Compound; Space group; Method; Atomic volume [A^3/atom]; experiment
UMoC2; Pnma; r2SCAN+D3(BJ)-ATM; 12.4; volume = 12.54 Å³/atom (diffraction)
NaAlSe2; No. 15; r2SCAN; 25.0; -
MnPd10; No. 12; r2SCAN; 14.9; -
FePt4Ni7; No. 2; EAM (force field); 11.9; -
K2PdSe2; Cmc21; MACE-MPA-0 (machine-learned potential); 29.0; -
La5As4S; I4/mmm; r2SCAN+D4; 28.7; -
KErTe2; R-3m; PBEsol; 34.3; volume = 34.06 Å³/atom (diffraction)
CaCuGa2Si; No. 5; r2SCAN; 17.7; -
ordered Mg0.5Cd0.5S0.5Te0.5; No. 123; PBEsol; 22.9; -
NaAlPo2; No. 140; r2SCAN; 31.7; -
La2Pd6Sn; No. 164; PET-OMAD-S (machine-learned potential); 19.5; -
CdZn2SSe2; No. 119; PET-MAD-S 1.6+D3(BJ) (machine-learned potential); 23.1; -
Y2AuCuSi2; No. 187; PET-MAD-S 1.6 (machine-learned potential); 19.7; -
Ta2NbGe2; No. 127; PBEsol; 16.4; -
V2WFe; No. 225; r2SCAN+rVV10; 12.9; -
Ti3Pd3Ge2Si; P-62m; r2SCAN; 15.2; -
CaSb2O4; C2/m; PBEsol; 16.0; -
PdNiF2; R-3m; PBEsol; 12.4; -
Co3NiAl3; No. 160; PET-OMat-S (machine-learned potential); 12.4; -
La2RuIr3; No. 194; r2SCAN; 19.0; -
Rb4SiO4; No. 2; r2SCAN; 20.1; -
Rb2CaZn2Se3S; Cm; r2SCAN+D4; 27.0; -
Hf4Ti2OsRu; No. 123; r2SCAN; 18.3; -
Mn2Rh2CoIrSi2; No. 115; PET-OMat-S (machine-learned potential); 12.9; -